In the lab, MgMoO4 (C2/m) at ambient pressure shows a refractive index of 1.83 (powder, at 589 nm, middle principal value, grain immersion in white light). Calculations on wolframite-type magnesium molybdate (pressurized to 4 GPa) with r²SCAN+D3(BJ) yield a frequency of the lowest Γ-point optical mode (negative values denote imaginary frequencies) of 124.5 cm-1, an average ε∞ of 4.557 and a long-wavelength refractive index n∞ averaged over polarisation directions of 2.135.
With r2SCAN, we obtain for ordered K0.5Rb0.5AlTe2 in P2/m, No. 10 a reciprocal of the direction-averaged inverse hole effective mass of 1.100 m₀.
With HSE06, we obtain for ordered Cd0.5Mg0.5S0.5Se0.5 in P-4m2, No. 115 a computed band gap of 2.7 eV.
With r²SCAN+rVV10, we obtain for ZrMnFeP2 in F222 a computed band gap of 0.0 eV.
Calculations on ordered AlAs0.4Sb0.6 in R-3m, No. 166 with r2SCAN yield a volume of 21 Å³/atom.
In the lab, ZnCd5O6 (alloy, Fm-3m) shows an optical gap of 2.88 eV (film, optical absorption). With mTASK, we obtain for ZnCd5O6 in P31m, No. 157 a computed band gap of 1.1 eV.
Calculations on CaZnGe in P4/nmm, No. 129 with vdW-DF-cx yield a frequency of the lowest Γ-point optical mode (negative values denote imaginary frequencies) of 82.57 cm-1.
Experimentally, NiSi (B31 (MnP type), Pnma) has a density of 5.86 g/cm³. Calculations on nickel monosilicide (NiSi) in C2/m, No. 12 with PBEsol yield a D_calc of 5.821 g/cc, an avg. NN distance rNN of 2.272 Å, a cell parameter a of 6.170 Å, a cell length b of 3.941 Å, a lattice constant c of 4.456 Å and a β (conventional cell) of 114.0 °.
Calculations on MgZn2SSe2 in Cm, No. 8 (in the CdZn2SSe2 lattice) with WC yield a computed min. direct gap of 1.589 eV.
With DD-PBE0, we obtain for GaNbO4 in C2/m (-1.5% biaxial strain in the (001) plane) a computed min. direct gap of 6.167 eV.
Calculations on Hf2TiAl in Fm-3m with PET-OMat-S (machine-learned potential) yield a formation energy from the elements of -0.1 eV atom⁻¹.
With HSE06, we obtain for HfV2C2 in Immm, No. 71 a compression modulus of 220 GPa.
Calculations on AgCuTl2Se4 in I-42m, No. 121 with PET-OMat-S (machine-learned potential) yield an arithmetic mean of the Voigt and Reuss shear moduli of 15.44 GPa, a polycrystalline Young's modulus (Hill) of 41.42 GPa, a C11 of 56.61 GPa, a C12 of 37.88 GPa, a C13 of 37.73 GPa and a C33 of 53.10 GPa.
Calculations on Y2NiZn in Amm2, No. 38 with HISS (remark: without LO-TO splitting) yield a highest Γ-point phonon frequency of 195 cm-1.
Calculations on NiCu5 in C2/m, No. 12 with r2SCAN yield a volume of 11 Å³/atom.
Calculations on Ba4NaCuO6 in C2/m, No. 12 with vdW-DF3-opt2 (remark: doubtful) yield a reciprocal of the direction-averaged inverse hole effective mass of 1.196 m₀.
Experiment gives unstrained Pt (native platinum, Fm-3m) a density of 21.5 g/cm³. Calculations on platinum (Pt) in Fm-3m, No. 225 (uniaxial [001] strain of +2%) with r2SCAN yield a D_calc of 21.11 g/cc, an avg. NN distance rNN of 2.764 Å, a d_min(Pt–first shell) of 2.764 Å, a largest Pt–ligand distance in the first coordination shell of 2.803 Å and a mean transverse normal strain of -0.789 %.
With PBEsol+D3(BJ), we obtain for ordered Cd0.6Zn0.4S0.2Te0.8 in Cm, No. 8 (remark: doubtful: it includes the strain energy of another functional's geometry) a formation energy from the elements of -0.3 eV atom⁻¹.
Calculations on ordered In0.75Al0.25P0.25Sb0.75 in R3m, No. 160 with rev-vdW-DF2 (remark: doubtful: it includes the strain energy of another functional's geometry) yield a formation energy from the elements of -0.1 eV atom⁻¹.
Calculations on RbK2InCl4 in P2/m, No. 10 (-0.75% isotropic strain within the (001) plane) with PBEsol yield a frequency of the lowest Γ-point optical mode (negative values denote imaginary frequencies) of 36.56 cm-1, an average ε∞ of 2.936 and a long-wavelength refractive index n∞ averaged over polarisation directions of 1.714.
With PET-OMAD-S (machine-learned potential), we obtain for La3YSc2Se3S3 in Cm, No. 8 a compression modulus of 79 GPa.
Calculations on PdAg2Ga in Fmmm with PBEsol yield a formation energy from the elements of -0.2 eV atom⁻¹.
With TM, we obtain for La2N in P4/mmm, No. 123 a volume of 24 Å³/atom.
Calculations on In2GaAlAs4 in Amm2 with HSE06 yield a computed min. direct gap of 0.992 eV.